Calculated properties

Zn₃STe₂ (space group Imm2); LDA; volume 24 Å³ per atom
Ba₃SiO (space group Imma), at 3 GPa; BEEF-vdW; volume 29 Å³ per atom
Pt₂MnMg (space group Pmmm); HSE06; volume 15 Å³ per atom
Zn₅MgS₅Se (space group Cm); LDA; volume 20 Å³ per atom
GeSi3 (space group R-3); PET-OMAD-S (machine-learned potential); volume 19 Å³ per atom
IrFe₃Sc₂ (space group R3̄m); PBEsol; volume 14 Å³ per atom
Bi₂SnSe₂Te₂ (space group R3m), (0001) plane strained biaxially by +1.6%; GFN1-xTB (tight binding); volume 27 Å³ per atom
MgSiO3 (space group Pm-3m); MACE-MPA-0 (machine-learned potential); volume 9 Å³ per atom; vs experimental value: MgSiO3 (Pbca): volume 10.42 Å³/atom (diffraction)
ordered In₀.₇₅Al₀.₂₅As (space group Pmm2); PBEsol; volume 27 Å³ per atom
V₃Ta₂N₅ (space group P6̄m2); PBEsol; volume 9 Å³ per atom
LuSbO₄ (space group C2/m); SevenNet-l3i5 (machine-learned potential); volume 15 Å³ per atom
W₅Nb₂ (space group R3̄m), (0001) plane strained biaxially by +0.5%; vdW-DF3-opt2; volume 16 Å³ per atom